DFT results

With HSE06 hybrid DFT, we obtain for AuSe₃SrY(010) [#11] (slab thickness = 10.2 Å) a computed smallest direct gap of 2.120 eV.
With HSE06 hybrid DFT, we obtain for ordered InP₀.₅Sb₀.₅(100) [#5] (slab thickness = 4.4 Å) a computed smallest direct gap of 2.123 eV.
With DFT-LDA, we obtain for Cl₄Hf₂STe₃ [#8] a mean electron effective mass of 0.39 m_e.
With DFT-LDA, we obtain for Pd4Au2Cu5 [C2/m] (remark: doubtful: it includes the strain energy of another functional's geometry) a formation energy of -0.05 eV/atom.
Calculations on a neutral O interstitial in Pb2FeNbO6 [Amm2] (30-atom cell, from the pure elements) with r2SCAN meta-GGA (remark: not the ground state; doubtful: it includes the strain energy of another functional's geometry) yield a formation energy of 1.77 eV.
With r2SCAN meta-GGA, we obtain for a neutral vacant Ta site (VTa) (next to 4 Mo and 10 Ta) in MoTa₃ [#129] (simulation box of 32 atoms) a largest shift of a host atom of 0.074 Å.
Calculations on Al substituting for Sn in Zr5Sn3 [P63/mcm] (1 in 12) with HSE06 hybrid DFT yield a density of states within about 0.4 eV of the Fermi level of 0.440 states/eV per atom.
With r2SCAN meta-GGA, we obtain for V substituting for Hf in CaY2HfAs4 [P2/m] (1 in 4) a lattice constant a of 6.954 Å, a lattice constant b of 4.044 Å, a lattice constant c of 7.047 Å, a mean distance from the doped site to its 6 nearest neighbours of 2.754 Å and a change in volume per atom of -0.469 %.
With r2SCAN+SOC, we obtain for Bi₂CaRh(100) [#129] (slab thickness = 6.8 Å) a work function of 3.58 eV.
Calculations on an Au dopant on a Zn site (AuZn) in orthorhombic zinc germanium dinitride [#33] (on 1 of 8 sublattice sites) with r2SCAN+D3(BJ)-ATM (remark: doubtful: it includes the strain energy of another functional's geometry) yield a substitution energy of 4.46 eV.
With DFT (PBEsol), we obtain for ordered Cd₀.₂₅Zn₀.₇₅S(010) [#8] (slab thickness = 3.9 Å) a computed smallest direct gap of 2.882 eV. Experimentally, Cd0.25Zn0.75S (alloy, P63mc) has a band gap of 3.2 eV (film, optical absorption).
With vdW-DF-C09, we obtain for NaLiMnIBr3 [P1] a net magnetic moment of 0.71 μB/atom.
With AM05, we obtain for a neutral vacant Mo site (VMo) (next to 7 Mo and 7 Nb) in Mo₄Nb₃ [#160] (simulation box of 28 atoms) a density of states within about 0.4 eV of the Fermi level of 0.799 states/eV per atom.
Calculations on Sc2ZnAl [P4/mmm] with PET-MAD-S 1.6 (machine-learned potential) (remark: without LO-TO splitting) yield a highest zone-center phonon frequency of 283 cm-1.
Calculations on chromium diboride [#166] with DFT (PBEsol) yield a formation energy of -0.46 eV/atom. When CrB2 (P6/mmm) is measured, the formation enthalpy is -119 kJ/mol (at 298 K, by solute-solvent drop calorimetry).
With r2SCAN meta-GGA, we obtain for the (100) surface of Na2PtS2 [Cmc21] (3.6 Å film) a computed smallest direct gap of 1.457 eV.
With r2SCAN meta-GGA, we obtain for CoP₂RuSc(100) [#119] (slab thickness = 3.8 Å) a computed band gap of 0.00 eV.
With TASK, we obtain for CuPt₂Ti(100) [#139] (slab thickness = 3.9 Å) a computed band gap of 0.00 eV.
With r2SCAN meta-GGA, we obtain for Ra₂Si(111) [#225] (slab thickness = 9.3 Å) a surface energy of 0.31 J/m2.
With HSE06 hybrid DFT, we obtain for a neutral Cu antisite on the In site (CuIn) in CuIn₄Mg [#140] (24-atom supercell, referenced to the pure elements) (remark: doubtful: it includes the strain energy of another functional's geometry) a formation energy of 0.48 eV.
Calculations on Ni substituting for Co (site 2 of 2) in Co3Cu4 [R-3m] (16.7% Ni) with r2SCAN meta-GGA yield a density of states within about 0.4 eV of the Fermi level of 0.599 states/eV per atom, a spin polarisation near the Fermi level of -50.71 %, a net spin moment of the cell of 9.311 μB and a largest spin moment on one atom of 1.911 μB.
With MACE-MPA-0 (machine-learned potential), we obtain for ordered AgCu₂AsSe₁.₅S₂.₅ [#8] a volume of 21.2 Å³/atom.
Calculations on a (112̄0) surface slab of AuBaSn (thickness ~12 Å, Ge replacing the outermost Sn atoms) with HSE06 hybrid DFT yield a work function of 3.34 eV.
With optB86b-vdW, we obtain for Hf substituting for Sc in LaScTl2Se4 [P2/m] (1 in 4) (remark: doubtful: it includes the strain energy of another functional's geometry) a substitution energy of 1.55 eV.
With HSE06 hybrid DFT, we obtain for a Se dopant on a C site (Se_C) in AlC₂V₄ [#63] (on 1 of 12 sublattice sites) a substitution energy of 2.78 eV.
With DFT-LDA, we obtain for CdPb₂STe₂(112̄0) [#164] (slab thickness = 10.8 Å) an electron affinity of 4.15 eV.
Calculations on a Ti dopant on a Hf site (Ti_Hf) in Ge₂HfTaV₂ [#99] (on 1 of 4 sublattice sites) with r2SCAN+D3(BJ)-ATM yield a density of states within about 0.4 eV of the Fermi level of 0.435 states/eV per atom.
Calculations on Zr5NbB5 [C2/m] with DFT (PBEsol) yield a computed band gap of 0.00 eV.
Calculations on Ba₄O₆Rh [#139] with DFT (PBEsol) yield a density of states within about 0.4 eV of the Fermi level of 0.360 states/eV per atom.
With DFT-LDA, we obtain for a neutral Sn antisite on the Si site (SnSi) (site 8 of 8) in GeSi₈Sn₃ [#156] (simulation box of 48 atoms) a computed gap between filled and empty levels of 0.000 eV.
With DFT (PBEsol), we obtain for ordered Ba₀.₅Sr₁.₅CaTcO₆ [#81] a volume of 13.6 Å³/atom.
Calculations on Ge substituting for Ta in Li7TaO6 [R3] (1 in 4) with r2SCAN meta-GGA yield a lattice constant a of 5.507 Å, a lattice constant c of 14.44 Å, a mean distance from the doped site to its 6 nearest neighbours of 1.928 Å and a change in volume per atom of -1.238 %.